| crystal | space group | system | theory | remark | result | measured |
|---|---|---|---|---|---|---|
| YZr$_4$O$_9$ | P1 | (120) face | r2SCAN | may be polar | γ$_{surf}$ 1.02 J m⁻² | - |
| Li3FeSi2O7 | P21 | - | r2SCAN | - | total magnetic moment per atom 0.00 Bohr magnetons per atom | - |
| Al$_2$AsP | I-42d | - | r2SCAN+rVV10 | - | V/N 21.5 Å^3/atom | - |
| Mn$_5$O$_8$ | C2/m | - | r2SCAN+U | - | r2SCAN+U full-QHA orientation-averaged linear expansion coefficient α$_L$(300 K) 7.0 ppm/°C; absolute ratio of negative- to positive-Grüneisen mode contributions to thermal expansion at room temperature, calculated with r²SCAN+U 0.00 %; CLTE along the lowest-expansion direction (300 K, r2SCAN+U) 5.7 ppm/°C; maximum directional thermal expansion coefficient at room temperature (r2SCAN+U) 8.1 ppm/°C | - |
| AgMo6S8 | R-3 | - | r2SCAN | - | formation energy per atom -0.75 eV/atom | - |
| Sr$_3$SnS$_4$ | Pmmm | - | r2SCAN | - | calculated energy band gap 1.67 eV | - |
| TaNiSi | Pnma | - | the RPA on formation and cohesion (on r2SCAN's orbitals) | - | RPA cohesive energy 6.23 eV/atom; E$_f$ (RPA) -0.636 eV/atom | - |
| rhombohedral Ag3K2P2Rb | #166 | - | r2SCAN+rVV10 | - | V/N 26.2 Å^3/atom | - |
| Ba2CdTe3 | Pnma | - | r2SCAN+rVV10 | - | V/N 37.5 Å^3/atom | volume = 37.20 Å³/atom (293 K, diffraction) |
| ZrTiSi$_2$ | Pmn2$_1$ | - | r2SCAN+DMFT at 600 K with a fixed double counting, paramagnetic | - | DMFT gap in the paramagnetic phase 0.0 eV; mass enhancement m*/m from DFT+DMFT 1.08; γ per formula unit (DMFT) 2.5 mJ/(mol K²); maximum root-mean-square z component of the instantaneous local moment in DMFT 1.61 Bohr magnetons; largest PM-state long-lived site magnetic moment along one axis calculated with DMFT 0.03 Bohr magnetons | - |
| Al2CS | P-4m2 | - | r2SCAN | - | V/N 15.2 Å^3/atom | - |
| Rb3AsS4 | I-43m | - | r2SCAN | - | crystal density 2.99 g cm⁻³; energy above the lowest-energy combination of other phases 48 meV per atom; atomization energy per atom 3.12 eV/atom | - |
| Y$_2$GaSn | P2$_1$/m | - | r2SCAN | - | first-step H$_2$ uptake by mass 0.14 % | - |
| Ta4Fe2N | Fd-3m | - | r2SCAN | - | crystal density 14.36 g cm⁻³; energy above the lowest-energy combination of other phases -30 meV per atom; atomization energy per atom 7.09 eV/atom; D(E$_F$) 0.42 per eV per atom | - |
| TiNb$_3$N$_4$ | Pm-3m | - | r2SCAN | - | V/N 10.5 Å^3/atom | - |
| Au4Sb2O5 | Pnna | - | r2SCAN | - | crystal density 10.22 g cm⁻³; energy above the lowest-energy combination of other phases 339 meV per atom; atomization energy per atom 3.56 eV/atom | - |
| Ca$_6$Mg$_7$H$_{26}$ | C2/m | - | the RPA on formation and cohesion (on r2SCAN's orbitals) | - | RPA cohesive energy 2.45 eV/atom; E$_f$ (RPA) -0.42 eV/atom | - |
| Mo$_4$O$_{11}$ | Pc | - | r2SCAN+U | - | calculated energy band gap 0.68 eV | - |
| Y$_2$GaS | Cmcm | - | r2SCAN | - | V/N 22.5 Å^3/atom | - |
| Cu$_2$ZnGeTeS$_3$ | Cm | - | r2SCAN+rVV10 | the crystal is unstable | energy released on O$_2$ uptake 7.54 eV per molecule | - |
| mullite-type Bi$_2$Fe$_2$Al$_2$O$_9$ | - | - | r2SCAN+U | - | total magnetic moment per atom 0.00 Bohr magnetons per atom | - |
| BaLaSn | I4/mmm | - | r2SCAN | - | total magnetic moment per atom 0.00 Bohr magnetons per atom | - |
| Ba$_3$AlS$_4$Cl | Pnma | - | HSE06 | - | calculated energy band gap 4.21 eV | - |
| V$_3$Ga$_2$C | P4$_1$32 | - | r2SCAN | - | bulk modulus K 206 GPa | - |